| formula | space group | system | method | remark | result | observed |
|---|---|---|---|---|---|---|
| CaNiIn2 | Cmcm | - | r2SCAN meta-GGA | - | net spin moment 0.00 μB per atom | - |
| CoO2 | C2/m | - | Boltzmann equation in r²SCAN+U | - | proportion of κ_lat due to intermode phonon tunnelling at 300 K (Boltzmann transport, r²SCAN+U) 0.35 %; mode-averaged phonon linewidth normalized by frequency at 300 K in r2SCAN with a Hubbard U correction 0.4 % | - |
| Pb7SeBr12 | R-3 | - | r²SCAN+rVV10 | - | bulk elastic modulus 13 GPa | - |
| LiSbTeO6 | P-31c | (0001) surface | r2SCAN meta-GGA | - | ionization energy 8.07 eV | - |
| HgMoO4 | C2/c | - | r2SCAN meta-GGA | - | phonon thermal conductivity κph in the direction where it is highest, from the Boltzmann equation with r2SCAN at 300 K 4.82 W/(m K) | - |
| ordered CuIn0.5Al0.5Se0.5S1.5 | P1 | - | r2SCAN meta-GGA | - | E_form -0.77 eV per atom | - |
| SmCdGa | P-62m | - | r2SCAN meta-GGA | - | median-to-maximum ratio of the plasma frequencies along the three principal axes 0.50; α_sol (flat surface) 43 %; luminous transmittance in daylight (10 nm film) 16 %; −ε1/ε2 at 633 nm 0.00; 633 nm reflectivity 53 %; 633 nm reflectivity contrast between light polarizations 3 points | - |
| stannite Cu2CdSiTe4 | - | - | HSE06 with spin-orbit coupling | - | m*_DOS,e (n side) 0.44 m0; computed minimum direct gap minus fundamental gap 0.03 eV | - |
| CaRuGe | P4/nmm | - | r2SCAN meta-GGA | - | median-to-maximum ratio of the plasma frequencies along the three principal axes 1; α_sol (flat surface) 52 %; luminous transmittance in daylight (200 nm film) 0.00 %; −ε1/ε2 at 555 nm 0.00; 555 nm reflectivity 45 %; 555 nm reflectivity contrast between light polarizations 14 points | - |
| cubic BaZrO3 | Pm-3m | - | r²SCAN+rVV10 | - | E_form -3.67 eV per atom | formation enthalpy -1779.5 kJ/mol, or -3.6886 eV/atom (298 K) |
| KV3O7 | Pmmn | - | r2SCAN meta-GGA | - | V/N 14.5 A^3/atom | - |
| Y4PtGa3 | Imm2 | - | linear response in r²SCAN | - | electron-phonon mass enhancement parameter λ 0.38 | - |
| Sc4Zn(20-1) | C2/m | - | DFT (PBEsol) | - | surface energy 1.33 J m-2 | - |
| Pd8Ge2Si | C2/m | - | phonons alone in r²SCAN, at 300 K | - | r2SCAN electron mean free path at 300 K 7.8 nm | - |
| stannite-type Cu2HgSiTe4 | - | - | r²SCAN+rVV10 | - | crystallographic density Dx 6.53 g/cm3; formation energy ΔEcp relative to the most competing phases 0 meV/atom; cohesive energy per atom 3.11 eV per atom | density 6.551 g/cm³ (stannite, 300 K, X-ray) |
| K2TlGdI6 | C2 | - | r²SCAN+rVV10 | without LO-TO splitting | top zone-centre optical mode 130 cm-1 | - |
| Ti5Ge3 | P6_3/mcm | - | r2SCAN meta-GGA | - | minimum over directions of the phonon-limited resistivity ρ at 300 K (r2SCAN, with SOC correction if any) 36.64 μΩ-cm | - |
| half-Heusler YNiSb | - | - | r2SCAN meta-GGA | - | V/N 21.1 A^3/atom | volume 20.96 Å³/atom (diffraction) |
| ordered CuIn0.5Ga0.5S2 | I-4 | - | TASK | - | excess of the minimum direct energy gap over Eg (DFT, TASK functional) 0.00 eV | - |
| Ti4Al5(301) | I4/mmm | - | r2SCAN meta-GGA | - | surface energy 1.73 J m-2 | - |
| Na5Au10Ga16 | P63/m | - | r2SCAN meta-GGA | - | shear modulus G 30 GPa; tensile modulus 80 GPa | - |
| B33 ZrNi | - | - | r2SCAN meta-GGA | - | energy width of the hyperbolic regime 0.00 eV; CIE 1976 a,b chroma 3; lightness L* 78; red–green coordinate a* 0.00; b* 3; minimum plasma frequency over polarization directions 3.30 eV | - |
| rutile MgF2 | - | - | Boltzmann equation in r²SCAN | - | wave-like tunneling fraction of the lattice thermal conductivity at 300 K from the Boltzmann transport equation with r2SCAN 1.75 %; κph anisotropy ratio (max/min, 300 K, r2SCAN-BTE) 1.60; lowest principal lattice thermal conductivity at 300 K from the phonon Boltzmann equation with r2SCAN force constants 18.68 W/(m K); mean ratio of phonon line width to phonon frequency at 300 K (DFT-BTE, r2SCAN) 1.17 %; r2SCAN direction-averaged lattice thermal conductivity κL at 300 K 22.4 W/(m K) | thermal conductivity 14.7 W/(m K) (ceramic, 300 K, hot pressed) |
| Bi2Se | P-3m1 | - | Meep, on r²SCAN+D4 | - | wire-grid extinction ratio (ER) at λ = 193 nm 2.7 dB; transmittance of the wire-grid polariser at a wavelength of 193 nm 16 % | - |